We ran DFT-LDA on a (010)-oriented surface of Bi2Sb2Se3Te3 [Cm] (6.3 Å thick layer) and found that its surface energy γ is 0.55 J/m². We ran HSE06 hybrid DFT on a (001)-oriented surface of InGaS3 [C2/m] (14.0 Å thick layer) and found that its electron affinity χ is 5.47 eV. We ran PBEsol+D3(BJ) on a free-standing 2D crystal of InGaSeTe [P3m1] (4L) (remark: doubtful) and found that its electron affinity χ is 4.39 eV. We ran DFT (PBEsol) on a neutral missing Ge atom in HfTiGe2O8 [Immm] (36-atom host supercell) (remark: doubtful: the moment doesn't fit the electron count, so bands are partly filled on this k-mesh) and found that its net spin magnetization integrated over the cell is 3.777 Bohr magnetons and its maximum spin magnetic moment on a single atom is 0.734 Bohr magnetons. We ran DFT (PBEsol) on a neutral missing N atom (next to 6 Ti) in Ti2SnCN2 [P3m1] (24-atom host supercell, chemical potentials taken from the elemental phases) and found that its defect formation energy is 3.89 eV. In experiments on bulk Ta2O5 (Amm2), the band gap is 4.0 eV (powder, diffuse reflectance). When the (010) surface of Ta2O5 [Cmmm] (13.1 Å film) is calculated with HSE06@PBE, the theoretical VBM–CBM gap is 2.77 eV. We ran DFT-LDA on Ge5Si2C5 [Pm] and found that its density of states within about 0.4 eV of the Fermi energy is 0.082 states/eV per atom. In the lab, undoped CaF2 (Fm-3m) shows an optical gap of 11.11 eV (single crystal, synchrotron normal-incidence reflectance). When substitutional O on the F site in CaF2 [I4/mmm] (25% O-doped, under -2% (001) epitaxial strain) is calculated with SCAN, the theoretical largest spacing between adjacent energy levels near the Fermi level is 5.659 eV and the theoretical electronic gap between occupied and empty levels is 0.000 eV. We ran DFT-LDA on BaSrZr2O6 [Cmmm] (remark: doubtful: it includes the strain energy of another functional's geometry) and found that its formation energy from the elements is -3.68 eV/atom. We ran DFT (PBE) on Fe2SnGe [P-6m2] and found that its density of states within about 0.4 eV of the Fermi energy is 0.865 states/eV per atom, its spin polarization near the Fermi level is -45.60 % and its maximum spin magnetic moment on a single atom is 1.504 Bohr magnetons. When a (10-10)-oriented surface of YPtGa [P-62m] (6.3 Å thick layer) is calculated with r2SCAN meta-GGA, the density of states within about 0.2 eV of the Fermi energy is 0.726 states/eV per atom. When a neutral S-on-Pb antisite defect in CdPbSSe [R3m] (28-atom host supercell, chemical potentials taken from the elemental phases) is calculated with TPSS (remark: doubtful: it includes the strain energy of another functional's geometry), the defect formation energy is 2.35 eV.